Simulation summary

LuTiO3 perovskite | r2SCAN+rVV10 | formation energy: -3.6 eV/atom
ZnMnS2 (Pmc21) | HSE | calculated least direct gap: 3.60 eV
Ta6FeNi2 (I4/mcm) | r²SCAN | shear modulus: 74.5 GPa | Young's modulus: 202 GPa
AgCu2TaSe4 (P-42m) | HSE | calculated least direct gap: 2.98 eV
Pt4AlSi (P21/m) | r²SCAN | volume: 15 Å³/atom
LiOs2O6 (P42/mnm) | r²SCAN | largest atomic moment: 0.41 μB | magnetisation: 0.00 T | size of the spin polarisation at Fermi level: 0.0 % | lead of parallel spins over the best other order: -7.4 meV per magnetic atom
CoF3 (C2/c) | HSE | formation energy: -2.2 eV/atom [measured: CoF3 (trigonal, R-3c): formation enthalpy -779 kJ/mol]
high-temperature V3O5 (C2/c) | r2SCAN+U | volume: 10 Å³/atom [measured: volume 10.17 Å³/atom (diffraction)]
CoFeF6 (P21/c), transition: Curie | r2SCAN+U fit to orders, Monte Carlo | Curie temperature by the fit to orders: 415 K
RbNaGeF6 (F-43m) | r2SCAN+rVV10 | formation energy: -3.0 eV/atom
Li2Lu2FeO5 (P21/m) | r²SCAN | volume: 11 Å³/atom
ordered Cs0.5Na0.5HSe (I4/m) | G0W0 from r2SCAN | calculated excess of the least direct gap over the band gap by G0W0, before the exciton: 0.10 eV
Mn6FeGaN2 (Fm-3m) | r²SCAN | formation energy: -0.3 eV/atom
Ba2LaTaO6 (P21) | HSE | formation energy: -3.1 eV/atom
Ba2SrV2O8 (R3m) | r2SCAN+rVV10 | magnetic moment: 0.0 μB/atom
Cs4TlIBr4 (I4/m) | GGA-PBE | volume: 50 Å³/atom